Computed values

- Rb2MgGeO4 (No. 82): r2SCAN static dielectric constant ε_0 9
- Nb6MoW2Pt3 (No. 71): SG4 ΔE_f -0.2 eV atom⁻¹
- Ag2S (No. 12): HSE06+D3(BJ) cell volume per atom 19 Å³/atom; vs observed: Ag2S (P21/c): volume = 18.95 Å³/atom (diffraction)
- Al2NP (No. 156), at 4.5 GPa: r2SCAN length of lattice vector a 3.430 angstrom, length of lattice vector c 17.02 angstrom, theoretical density 2.843 g/cm^3, mean nearest-neighbor separation 2.015 angstrom, minimum distance from P to its nearest neighbors 2.219 angstrom, maximum distance from P to its first-shell neighbors 2.337 angstrom
- AlNbO4 (No. 14): r2SCAN (remark: without LO-TO splitting) highest Γ-point phonon frequency 865 cm-1
- Y6Zn2Al3In (No. 107): PBEsol v_L (polycrystal) 4.827 km s⁻¹, v_t (polycrystal) 2.767 km s⁻¹, Debye temperature (elastic) 322.3 K
- Cs2Au2Zn2TeSe3 (No. 8): PBEsol bulk modulus B 21 GPa
- t-ZrO2, +1% uniaxial strain along [001]: HSE12 computed minimum direct band gap 6.341 eV; vs observed: ZrO2 (tetragonal, P42/nmc): smallest direct gap = 5.87 eV (film, nanostructure, 5 nm layers in Al2O3 nanolaminate, Al2O3 absorption subtracted, optical transmission and reflection)
- SnSiGe3O9 (No. 5): r2SCAN static dielectric constant ε_0 17
- Ba3Sr4O7 (No. 71), -3.6% uniaxial strain along [001]: optB86b-vdW computed minimum direct band gap 2.427 eV
- ScZn3InO6 (R3m), at 8 GPa: r2SCAN lowest optical phonon frequency at Γ (imaginary shown as negative) 52.43 cm-1, one-third of the trace of the high-frequency dielectric tensor 4.117, n_∞ (orientational average) 2.029
- SeO2 (No. 19): mTASK computed E_gap 4.2 eV